DFT results

In2GaSb3 [P3m1] | r2SCAN | shear modulus (Hill average): 24.40 GPa | Young's modulus (Hill average): 62.21 GPa | elastic constant C11: 81.60 GPa | elastic constant C12: 29.91 GPa | elastic constant C13: 25.56 GPa | elastic constant C33: 88.93 GPa
Pd2PtCo3O6 [C2/m] | PET-OMAD-S (machine-learned potential) | volume: 10.1 Å³/atom
CrNbVN3 [P-62c] | revPBE (remark: doubtful: it includes the strain energy of another functional's geometry) | formation energy: -0.97 eV/atom
HfSnZr2Te8, 2D form | PBE (remark: doubtful) | density of states within about 0.2 eV of the Fermi level: 0.288 states/eV per atom
ScNbN2Br2 [P-6m2] | rev-vdW-DF2 | density of states within about 0.2 eV of the Fermi level: 0.756 states/eV per atom | shear modulus (Hill average): 28.39 GPa | Young's modulus (Hill average): 72.97 GPa | elastic constant C11: 184.1 GPa | elastic constant C12: 86.96 GPa | elastic constant C13: 21.45 GPa
CaAgNiP2 [I-4m2] | PBEsol | formation energy: -0.59 eV/atom
HgZn5Te6 [Cm], -2% biaxial strain in the (100) plane | PET-MAD-S 1.6+D3(BJ) (machine-learned potential) | energy relative to the unstrained cell: 7.385 meV/atom | mean in-plane stress, positive in tension: -2.043 GPa
In4Al2P5Sb [Pm] | SCAN | mean electron effective mass: 0.12 m_e
HfSnS4 [Pmmn] | PBE | hole mass (harmonic mean over directions): 0.532 m_e
rock salt AlAs | MACE-MPA-0 (machine-learned potential) | bulk modulus: 82 GPa; vs lab value: AlAs (zincblende, F-43m): bulk modulus = 77 GPa
LaCuOSe [P4/nmm] | LDA | mean electron effective mass: 0.54 m_e
SmKO2 [P6_3/mmc] | PBEsol | formation energy: -2.34 eV/atom
InAl2Sb3 [P3m1] | GW (G0W0@PBE) | calculated band gap: 1.19 eV
ordered InP0.25Sb0.75 [Pmm2], +3.6% uniaxial strain along [001] | MACE-MPA-0 (machine-learned potential) | energy relative to the unstrained cell: 3.989 meV/atom | uniaxial stress, positive in tension: 1.106 GPa
ScInN2 [P4/mmm], +1% uniaxial strain along [110] | LDA (remark: doubtful) | mean electron effective mass: 0.23 m_e
CSi3 [Pm] | LDA | density of states within about 0.4 eV of the Fermi level: 0.164 states/eV per atom
B2 CoAl | PBE | density of states within about 0.2 eV of the Fermi level: 0.447 states/eV per atom | mean Fermi velocity: 3.081 10⁵ m/s
MgSnO2 [P4mm] | HSE06@PBE | calculated smallest direct gap: 2.786 eV
NaLaSeTe [R3m] | PET-MAD-S 1.6 (machine-learned potential) | volume: 31.2 Å³/atom
Sn2GeSi3N8 [Pm], +2.25% biaxial strain in the (001) plane | PBEsol | lattice constant a: 8.096 Å | lattice constant b: 3.165 Å | lattice constant c: 7.949 Å | density: 4.687 g/cm³ | mean distance to the nearest neighbour: 1.808 Å | shortest distance from Ge to its first shell of neighbours: 1.811 Å
NaLiSn4As4 [P2/m], -1.6% biaxial strain in the (001) plane | PBE | volume: 25.1 Å³/atom
FeGa3 [P42/mnm], +2.4% biaxial strain in the (001) plane, other dimensions held | LAK | calculated smallest direct gap: 1.090 eV
In2PAs [P-4m2], +2% biaxial strain in the (110) plane, other dimensions held | PET-OMAD-S (machine-learned potential) (remark: without LO-TO splitting) | highest zone-center phonon frequency: 280 cm-1
ordered Ba0.5Sr0.5TiO3 [P4mm], +1.6% uniaxial strain along [110] | PBEsol | mean electron effective mass: 0.58 m_e
PbMoO3 [Pm-3m], at 20 GPa | LDA | density of states within about 0.2 eV of the Fermi level: 0.338 states/eV per atom
Ge3SnTi2O9 [P4/mmm] | PBE | lowest optical phonon at the zone centre (negative if imaginary): -239.8 cm⁻¹
GaAl3As4 [Cm], +1.5% shear strain between [001] and [010] | HSE06@PBE | calculated smallest direct gap: 1.720 eV; vs lab value: unstrained Ga0.25Al0.75As (alloy, F-43m): smallest direct gap = 2.42 eV (300 K, Schottky barrier photoresponse)
MnCoPd3Ni3 [P-4m2] | MS2 | density of states within about 0.2 eV of the Fermi level: 0.524 states/eV per atom | spin polarisation near the Fermi level: -44.09 % | largest spin moment on one atom: 3.919 μB
Nb2Cu [P4/mmm] | PBEsol | elastic constant C13: 139.7 GPa | elastic constant C33: 200.8 GPa | elastic constant C44: 31.58 GPa | Poisson's ratio (Hill average): 0.397 | longitudinal speed of sound in a polycrystal: 5.117 km/s | transverse speed of sound in a polycrystal: 2.116 km/s
Co4Ni3Cu [Pmmm], at 6 GPa | PBE | volume: 10.7 Å³/atom
IrO2 [P4_2/mnm] | r2SCAN | volume: 10.8 Å³/atom; vs lab value: volume = 10.68 Å³/atom (diffraction)
rosiaite-type SrSb2O6, -2.4% biaxial strain in the (0001) plane | PET-OMat-S (machine-learned potential) | energy relative to the unstrained cell: 15.03 meV/atom | mean in-plane stress, positive in tension: -6.838 GPa